Compound	Symmetry	Case	measured	Theory	Result
ScPt2In2	#164	-	-	r²SCAN	density 11.02 g/cm3; energy relative to competing phases -15 meV/atom; cohesive energy of the solid 4.95 eV atom⁻¹; electronic density of states at the Fermi level N(EF) 0.27 per eV per atom
Ru3Si	#123	-	-	derived from r²SCAN, and from the RPA on the lowest face (on RPBE's orbitals, with r²SCAN's relaxation)	shear modulus × atomic spacing / surface energy (RPA) 17.2
Dy2HfO5	#2	-	-	r²SCAN	elastic shear modulus 80 GPa; Young's modulus (Y) 207 GPa
Y3InO6	R-3	neutral O vacancy	-	r²SCANh	ΔM_tot per vacancy 0.00 μ_B
rhombohedral lanthanum aluminate	#167	-	volume = 10.85 Å³/atom (diffraction)	r²SCAN	average volume per atom 10.9 A^3/atom
Ti6Ir7Al16	#225	-	-	r²SCAN	average energy of a set of vacancies 1.75 eV
MgPd2Al(001) slab	#123	-	-	r²SCAN	work function φ 3.29 eV
Ag2CdSiS4	#121	-	Ag2CdSiS4 (Pmn21): band gap = 2.56 eV (powder, diffuse reflectance)	HSE	calculated Eg (direct) 2.25 eV; calculated electronic band gap Eg with SOC included 2.10 eV
CrGeS3	R-3	-	-	r²SCAN+rVV10	K0 43 GPa
stannite copper zinc germanium sulfide	-	-	-	the study of doping limits (r²SCAN, against HSE06's band edges)	CBM energy minus n-type Fermi-level pinning energy 0.802 eV; E_pin(p-type) − E_VBM 0.21 eV
BaCaGaF7(10-2) slab	#14	-	-	r²SCAN	ionization energy 9.03 eV
Ga10Ge2O19	#6	-	-	r²SCAN	formation energy from the elements -1.98 eV atom⁻¹
UHfNb2C4	#10	-	-	r²SCAN	elastic shear modulus 155 GPa; Young's modulus (Y) 389 GPa
Mn3Ni9Ga4	#123	-	-	r²SCAN	density 8.58 g/cm3; energy relative to competing phases 7 meV/atom; cohesive energy of the solid 4.29 eV atom⁻¹; electronic density of states at the Fermi level N(EF) 0.37 per eV per atom
Ca3Bi2O	Cmcm	-	-	r²SCAN+rVV10	K0 46 GPa
Pb16AuTi15O48	#107	-	-	r²SCAN	average volume per atom 13.3 A^3/atom
Hf3TiN4	#166	dilute solid solution of arsenic	-	r²SCAN	enthalpy of solution of As 1.91 eV; enthalpy of dissolution per As atom at saturation 3.30 eV; ΔV per As atom 15.6 Å³
inverse spinel magnesium orthostannate	#74	-	-	HSE	calculated Eg (direct) 4.48 eV; calculated electronic band gap Eg with SOC included 4.48 eV
Cr3GeN	P-421m	-	volume = 11.59 Å³/atom (diffraction)	GGA-PBEsol	average volume per atom 10.8 A^3/atom
In31WTe16S32	Cm	(110) surface	-	r²SCAN+rVV10	surface energy per unit area 0.46 J/m²
calcium-ferrite-type CaCo2O4	-	-	-	HSE	calculated E_gap 3.56 eV
Ba3Al2Ge3	#63	-	-	r²SCAN	density 4.89 g/cm3; energy relative to competing phases 22 meV/atom; cohesive energy of the solid 3.70 eV atom⁻¹; electronic density of states at the Fermi level N(EF) 0.18 per eV per atom
In3AlO6	#148	-	-	r²SCAN+rVV10	magnetic moment 0.00 μ_B/atom
Zr2SnO2	#139	-	-	r²SCAN+rVV10	elastic shear modulus 46 GPa; Young's modulus (Y) 125 GPa